Simulation summary

Calculations on MnMo (No. 129) with PBEsol+SOC (remark: not the ground state) yield a net magnetization of 0.63 μB/atom. Calculations on Co3NiAl6 (No. 38) with PET-OMat-S (machine-learned potential) yield a Voigt–Reuss–Hill shear modulus of 57.10 GPa, a Young's modulus (Voigt–Reuss–Hill average) of 151.2 GPa, a Hill-averaged Poisson ratio of 0.324, a longitudinal sound speed in the polycrystalline material of 6.446 km s⁻¹, a transverse acoustic velocity v_T in polycrystalline form of 3.291 km s⁻¹ and a Θ_D (elastic) of 472.8 K. With r2SCAN meta-GGA, we obtain for SrLa4Mg (No. 123) a theoretical E_gap of 0.00 eV. Calculations on Nb16CuPt (No. 65) with GFN1-xTB (tight binding) yield an atomic volume of 18.4 Å3/atom. Calculations on WTe2 (No. 187) (biaxially strained by -1.5% in the (0001) plane) with r2SCAN meta-GGA yield an electron effective mass m* of 0.44 m_e. With r2SCAN meta-GGA, we obtain for Ag4SeF2 (No. 10) an atomic volume of 18.7 Å3/atom. Calculations on Sc2Ni4AlSi3 (No. 115) with PET-OMat-S (machine-learned potential) yield a lowest q = 0 optical phonon frequency ν_opt (minus sign if imaginary) of 95.76 cm-1. With r2SCAN meta-GGA, we obtain for Co2Pd2Cu3 (No. 44) an atomic volume of 12.6 Å3/atom. With GGA-PBEsol, we obtain for CaPbSn2O6 (No. 225) (remark: doubtful) a m_h* (harmonic average over directions) of 1.162 m_e. With GGA-PBEsol, we obtain for Mn5CoIn6 (Immm) a density of 7.661 g/cm³, an average nearest-neighbor distance ⟨d_NN⟩ of 2.668 Å, a unit cell dimension a of 5.318 Å, a unit-cell edge length b of 9.035 Å, a c lattice constant of 9.226 Å and an average of the 6 shortest interatomic distances from the In site of 2.708 Å. With HSE06 hybrid DFT, we obtain for MgAlInGeO6 (No. 146) (at the lattice parameters of MgAlInSnO6) an average nearest-neighbor distance ⟨d_NN⟩ of 1.966 Å and an average of the 6 shortest interatomic distances from the Ge site of 1.942 Å. With PET-MAD-S 1.6 (machine-learned potential), we obtain for AgCu2GaS4 (No. 31) (remark: without LO-TO splitting) a highest phonon wavenumber at q = 0 (without LO–TO splitting) of 342 cm-1. Calculations on Heusler TiCo2Ge with r2SCAN meta-GGA yield a unit cell dimension a of 5.803 Å, a density of 8.101 g/cm³ and an average nearest-neighbor distance ⟨d_NN⟩ of 2.513 Å. In the lab, TiCo2Ge (Fm-3m) shows a = 5.82 Å (298 K). With SevenNet-l3i5 (machine-learned potential), we obtain for Ta5W3 (No. 123) an E_f of -0.11 eV atom⁻¹. Calculations on Co4SSe3 (Pmn21) with GGA-PBEsol yield a N(E) within ~0.4 eV of E_F of 0.679 states/eV per atom. Calculations on La2Ni4CuSi3 (No. 115) (biaxially strained by -0.5% in the (110) plane) with r2SCAN meta-GGA yield a unit cell dimension a of 4.122 Å, a c lattice constant of 9.442 Å, a density of 6.837 g/cm³, an average nearest-neighbor distance ⟨d_NN⟩ of 2.515 Å, a distance from copper to the closest atom in its first coordination shell of 2.392 Å and a maximum distance from Cu to its first-shell neighbors of 2.392 Å. Calculations on Zn2MnO3 (P-3m1) with PET-OMat-S (machine-learned potential) yield a bulk modulus B_0 of 158 GPa. With PBEsol+DMFT, we obtain for NbTe2 (No. 42) a maximum PM-phase persistent d-shell moment of 0.289 μB, a largest unscreened (instantaneous) d-shell local moment of 1.760 μB and a quasiparticle mass enhancement 1/Z of 1.189. Calculations on Hg3ZnSTe3 (No. 160) with PET-OMat-S (machine-learned potential) yield a bulk modulus B_0 of 38 GPa. With SevenNet-l3i5 (machine-learned potential), we obtain for V6NiGe (Pm-3) a longitudinal sound speed in the polycrystalline material of 5.896 km s⁻¹, a transverse acoustic velocity v_T in polycrystalline form of 2.497 km s⁻¹ and a Θ_D (elastic) of 355.9 K. Calculations on FeCo3Ni3 (No. 176) (biaxially strained by -3.6% in the (0001) plane, cell otherwise fixed) with HSE06 hybrid DFT yield a theoretical E_gap of 0.00 eV. Calculations on Mn7CuO8 (No. 123) with HISS (remark: not the ground state) yield an atomic volume of 10.8 Å3/atom. Calculations on SeO2Cl2 (No. 43) with r2SCAN+rVV10 (remark: doubtful: it includes the strain energy of another functional's geometry) yield an E_f of -0.39 eV atom⁻¹. Calculations on reidite (ZrSiO4) (No. 88) (under an applied pressure of 12 GPa) with CHGNet 0.3.0 (machine-learned potential) yield an atomic volume of 9.7 Å3/atom. Measurements on ZrSiO4 (I41/a) at ambient pressure find a volume of 9.81 Å³/atom (diffraction).